We ran PET-OMat-S (machine-learned potential) on monoclinic Co$_3$NiSiGe (Pm) and found that its volume is 11 Å³ per atom. When rhombohedral Hf$_3$Zr$_2$Si$_4$N (R3m) is calculated with GGA-PBEsol, the volume is 17 Å³ per atom. We ran SevenNet-0 (machine-learned potential) on Sr2CaHf2O7 (I4mm) and found that its volume is 15 Å³ per atom. We ran SevenNet-l3i5 (machine-learned potential) on orthorhombic VGeGa (Fdd2) and found that its volume is 15 Å³ per atom. We ran PET-MAD-S 1.6 (machine-learned potential) on Al1 Au1 O12 Sb4 (P2/m) (+1.6% biaxial strain in the (010) plane) and found that its volume is 12 Å³ per atom. We ran r²SCAN on cubic perovskite CsCaBr$_3$ (Pm-3m) and found that its volume is 37 Å³ per atom. When MgZnO2 (P3m1) (-3% biaxial strain in the (0001) plane) is calculated with SevenNet-l3i5 (machine-learned potential), the volume is 12 Å³ per atom. We ran SevenNet-l3i5 (machine-learned potential) on Sc2ZnSn (P4/mmm) (remark: doubtful: it relaxed to a cell whose proportions differ from the given one's by over 8%) and found that its volume is 21 Å³ per atom. When orthorhombic intermetallic AuIn$_4$ (Ccce) (+1% biaxial strain in the (010) plane) is calculated with PET-MAD-S 1.6 (machine-learned potential), the volume is 25 Å³ per atom. When B31 RhGe (+1.6% uniaxial strain along [100]) is calculated with PET-OMAD-S (machine-learned potential), the volume is 15 Å³ per atom. As measured, unstrained RhGe (Pnma) has a volume of 15.01 Å³/atom (diffraction). When tetragonal intermetallic SrSnBi$_2$ (I4/mmm) (+1.6% uniaxial strain along [110]) is calculated with PET-OMAD-S (machine-learned potential), the volume is 30 Å³ per atom. When monoclinic ordered MoS$_{1.25}$Se$_{0.75}$ (Cm) is calculated with GFN1-xTB (tight binding) (remark: doubtful: it relaxed to a cell whose proportions differ from the given one's by over 8%), the volume is 19 Å³ per atom.